formula  space group  case  theory  remark  result  lab value
Ce3MnC3  Cmcm, No. 63  (112) surface  DFT (r2SCAN)  -  work function Φ 2.4 eV  -
BaMn2As2  I4/mmm, No. 139  (001) surface  DFT (r2SCAN)  may be polar  surface energy per unit area 1.2 J m⁻²  -
Zn2SiF6  Pa-3, No. 205  -  hybrid DFT (HSE06)  -  average volume per atom 15 Å³/atom  -
LaIrAs  I4_1md, No. 109  -  DFT (r2SCAN)  -  width of the photon-energy interval showing hyperbolic behaviour 0.00 eV; CIELAB chroma 5; L* 75; redness (a*) -2; b* 5; lowest of the three principal plasma energies 2.71 eV  -
Cs3RbPb2Ge2  C2, No. 5  -  r²SCAN+rVV10  -  shear elastic modulus 5 GPa; tensile modulus 14 GPa  -
Al4Rh2O9  P-3c1, No. 165  -  hybrid DFT (HSE06)  -  enthalpy of formation -2.4 eV per atom  -
Rh4Pd6CdSi5  Pm, No. 6  -  DFT (PBEsol)  -  calculated E_gap 0.0 eV  -
NaGeTe2  P2/c  temperature: 600, bands: hse06, doping: 21  Boltzmann transport at a constant relaxation time (r²SCAN's bands fitted to HSE06's, with spin-orbit coupling)  -  thermoelectric power for 10²¹ holes/cm³ at 600 K assuming a constant relaxation time 73 uV/K; hole transport effective mass at 600 K and a carrier density of 10²¹ cm⁻³ 1.60 m₀; Nv*K* at 600 K for a hole density of 10²¹ cm⁻³ 0.7; power factor S²σ at optimal hole doping at 600 K for a relaxation time of 10 fs 14.2 μW/(cm K²); peak thermoelectric power factor (PF) for holes along the most favourable axis at 600 K with a constant relaxation time of 10 fs 26.8 μW/(cm K²); ratio of the maximum p-type power factor along the best axis to the worst-axis power factor at the same carrier concentration and 600 K 7.7  -
Ba2CuTeO6  I4/mmm, No. 139  -  r²SCAN+U  -  D_calc 6.85 g/cc; energy above the lowest-energy combination of other phases 7 meV/atom  -
Li4UO3NF  Cm, No. 8  -  DFT (r2SCAN)  -  average volume per atom 10 Å³/atom  -
LiCuTe  F-43m, No. 216  -  hybrid DFT (HSE06)  -  calculated E_gap 2.2 eV  -
Mg2Ni3Ge  R-3m, No. 166  spin-orbit: if heavy  DFT (r2SCAN)  -  lowest principal value of ρe-ph at 300 K from r2SCAN with any correction for spin-orbit interaction 5.72 uOhm cm; resistivity anisotropy ρ_max/ρ_min (r2SCAN, with any spin-orbit correction) 3.70; r2SCAN Ziman electron-phonon resistivity at 77 K, SOC-corrected where applicable 1.43 uOhm cm; r2SCAN phonon-limited temperature coefficient of resistivity α at 300 K with any correction for spin-orbit coupling 0.374 % per K; Drude relaxation time at 300 K 26.8 fs; r2SCAN plasma frequency 4.05 eV  -
Cu2CdSiSe3S  Cm, No. 8  -  DFT (r2SCAN)  -  average volume per atom 22 Å³/atom  -
DyInI3Br  Pc, No. 7  -  r²SCAN+rVV10  -  shear elastic modulus 6 GPa; tensile modulus 17 GPa  -
perovskite NaSbO3  Pnma  -  DFT (r2SCAN)  -  average volume per atom 11 Å³/atom  volume 11.21 Å³/atom (diffraction)
GeAsTe  Pnna, No. 52  -  DFT (r2SCAN)  -  bulk elastic modulus 16 GPa  -